First-principles data

Formula & Symmetry & Case & Theory & Remark & Result & lab value \\
\hline
Bi$_4$Sb$_2$Te$_9$ & C2/m, monoclinic & nanosheet, 2 layers & PBE+D3(BJ) & - & ionization energy 4.86 eV & - \\
Mo2SSe3 & C2/m & sheet, 1 layer & SevenNet-0+D3(BJ) (machine-learned potential) & - & heat of formation -0.72 eV/atom & - \\
SiSSe & P3m1, trigonal & nanosheet, 4 layers & HSE03 & doubtful & ionization energy 5.29 eV & - \\
VCoSi & - & (110) film, about 12 Å thick (on the ordered crystal's own axes), with Ti for the outermost Si & LDA & - & density of states within about 0.2 eV of the Fermi energy 0.547 states/eV per atom; highest spin magnetic moment among all atomic sites 0.000 μ_B & - \\
Pb2SeSO6 & #6 & - & optB88-vdW & - & electron effective mass m* 0.52 m0 & - \\
Ga$_3$In$_2$BN$_6$ & P-6, hexagonal & - & rev-vdW-DF2 & - & volume 15.7 Å³ per atom & - \\
ReNbSi(10-10) surface & P-62m, hexagonal & 5.9 Å film & r2SCAN & doubtful: it includes the strain energy of another functional's geometry & surface energy σ 2.83 J/m2 & - \\
GaAl3N4 & P-43m & neutral H interstitial, 32-atom cell & revPBE+D3(BJ) & doubtful & net spin magnetisation per cell 0.185 μ_B; highest spin magnetic moment among all atomic sites 0.005 μ_B & - \\
rock-salt PbSe & Fm-3m & (001) surface, 18.5 Å film & PBEsol & - & surface energy σ 0.25 J/m2 & - \\
Cu2ZnSnS4 & I-4 & Cr substituting for Sn, 1 in 4 & PBEsol & - & net spin magnetisation per cell 1.998 μ_B; highest spin magnetic moment among all atomic sites 2.140 μ_B & - \\
zirconium germanate & F222, orthorhombic & As incorporated on the O sublattice (AsO) (3-fold site), under +1.5% of biaxial strain in the (110) plane (on the ordered crystal's own axes), 1 in 20 & HSE06@PBE & doubtful & computed maximum gap around the Fermi energy 1.793 eV & - \\
Sn$_6$CuAu$_5$ & C2/m, monoclinic & neutral Sn monovacancy (VSn) (next to 4 Au and 2 Cu), 36-atom cell & r2SCAN & - & density of states within about 0.4 eV of the Fermi energy 0.365 states/eV per atom & - \\
rocksalt cesium fluoride(110) surface & Fm-3m, cubic & 6.3 Å film & PBEsol & - & computed smallest direct gap 4.174 eV & - \\
Cd$_3$SSe$_2$ & Cm, monoclinic & - & PBEsol & - & volume 27.1 Å³ per atom & - \\
Al$_2$In$_2$P$_3$As & Pm, monoclinic & Te incorporated on the As sublattice (TeAs), 1 in 4 & PBE & doubtful: it includes the strain energy of another functional's geometry & energy of substitution 0.96 eV & - \\
Al$_2$Sc$_3$N$_5$ & C2/m, monoclinic & - & PBEsol & - & length of lattice vector a 10.07 Å; length of lattice vector b 3.048 Å; c 7.488 Å & - \\
Nb$_5$TaAs$_6$ & P-6m2, hexagonal & - & WC & - & density of states within about 0.4 eV of the Fermi energy 0.308 states/eV per atom & - \\
ZrSSe & P-3m1, trigonal & nanosheet, 1 layer & rev-vdW-DF2 & - & computed smallest direct gap 1.240 eV & - \\
OsSe2 & Pa-3 & (001) surface, 5.9 Å film & PBEsol & - & electron affinity (EA) 4.59 eV & - \\
chalcopyrite cadmium tin phosphide & I-42d, tetragonal & - & HSE06@PBE & - & computed electronic band gap 0.87 eV & band gap = 1.17 eV \\
antimony(III) selenide & Pnma, orthorhombic & nanosheet, 1 layer & r2SCAN+D4 & - & ionization energy 5.34 eV & Sb2Se3 (orthorhombic, Pbnm setting, Pnma): ionisation energy = 5.13 eV ((100) face, XPS valence band edge and secondary electron cut-off) \\
ZrBaGe$_2$(100) surface & Pmn2$_1$, orthorhombic & 5.8 Å film & MACE-MPA-0 (machine-learned potential) & - & surface energy σ 0.60 J/m2 & - \\
GaInCu$_2$O$_4$ & Pmma, orthorhombic & neutral In monovacancy (VIn), 32-atom cell & r2SCAN & - & avg. 1NN radial relaxation around the defect (+ outward, − inward) 0.104 Å; displacement d$_{max}$ of the most displaced host atom 0.150 Å & - \\
HgGeSe$_2$(100) surface & Pmn2$_1$, orthorhombic & 3.9 Å film & HSE06 & - & computed smallest direct gap 1.003 eV & - \\